First-principles data

We ran DFT-PBEsol on an atomically thin sheet of NbWTe4 and found that its work function is 4.99 eV.
We ran DFT-PBE on the (111) surface of LaBi3 in Pm-3m (11.6 Å film) and found that its work function is 3.84 eV.
When a (100)-oriented surface of SrPtGe3 in No. 107 (4.5 Å film) is calculated with DFT (LDA), the work function is 4.28 eV.
When a (110)-oriented surface of MnCoCuAl in No. 99 (4.2 Å film) is calculated with DFT-PBE (remark: not the ground state), the work function is 4.59 eV.
When a (010)-oriented surface of PdNiGe2 in No. 26 (5.9 Å film) is calculated with DFT-r2SCAN, the work function is 4.22 eV.
We ran DFT-PBE on a (100)-oriented surface of D022 TiAl3 (3.8 Å film) and found that its work function is 4.25 eV.
We ran PW91 on a (11-20)-oriented surface of MoRuN2 in No. 194 (7.2 Å film) and found that its work function is 4.50 eV.
When the (001) surface of WGeSi in Cmcm (4.6 Å film) is calculated with DFT-PBE, the work function is 4.76 eV.
When a (0001)-oriented surface of NiSi2 in No. 164 (15.9 Å film) is calculated with DFT-PBEsol, the work function is 5.40 eV. As measured, NiSi2 (Fm-3m) has a work function of 5.03 eV.
We ran DFT-PBE on a (101)-oriented surface of φ-AgIn2 in No. 140 (4.5 Å film) and found that its work function is 4.02 eV.
When a (100)-oriented surface of CoNi2Si6 in No. 139 (7.6 Å film) is calculated with DFT-PBEsol, the work function is 4.96 eV.
We ran DFT-PBE on a (11-20)-oriented surface of TaSiC2 in No. 156 (6.4 Å film) and found that its work function is 4.13 eV.
When the (100) surface of PtPdSi2 in Pmn21 (7.1 Å film) is calculated with DFT-PBE, the work function is 4.85 eV.
When a (110)-oriented surface of B2 PtAl in No. 221 (4.3 Å film) is calculated with DFT-PBEsol, the work function is 5.04 eV.
We ran PW91 on a (100)-oriented surface of ε-Cu3Sb (8.6 Å film) and found that its work function is 4.18 eV.
We ran DFT-PBE on a (010)-oriented surface of Zr2Ti2NbN5 in No. 71 (8.8 Å film) and found that its work function is 2.55 eV.
We ran DFT-PBEsol on a (110)-oriented surface of Ti in No. 225 (22.9 Å film) and found that its work function is 3.39 eV. When Ti (P63/mmc) is measured, the work function is 4.1 eV (photoelectric).
When a (10-10)-oriented surface of hcp Ru (18.8 Å film) is calculated with DFT-PBE, the work function is 4.78 eV. Measurements on it find a work function of 4.6 eV (single crystal, (10-10) face, recommended from several methods).
We ran DFT-PBE on a (100)-oriented surface of NbAs2 in No. 12 (4.1 Å film) and found that its work function is 5.02 eV.
We ran DFT-PBEsol on a (100)-oriented surface of Hf3Ge2 in No. 127 (10.6 Å film) and found that its work function is 3.93 eV.
We ran DFT-PBEsol on a (010) thin film of RuTe2 (about 13 Å thick) and found that its work function is 4.67 eV.
When a (110)-oriented surface of TiNb in No. 141 (6.8 Å film) is calculated with DFT-PBE, the work function is 3.97 eV.
We ran DFT-r2SCAN on the (10-10) surface of Nb2AlC MAX phase in P63/mmc (5.4 Å film) and found that its work function is 4.35 eV.
We ran r2SCAN+rVV10 on a sheet of MoTe2 in P21/m (2 layers) and found that its work function is 4.60 eV. As measured, MoTe2 (1T' (monoclinic), P21/m) has a work function of 4.5 eV (film, UPS).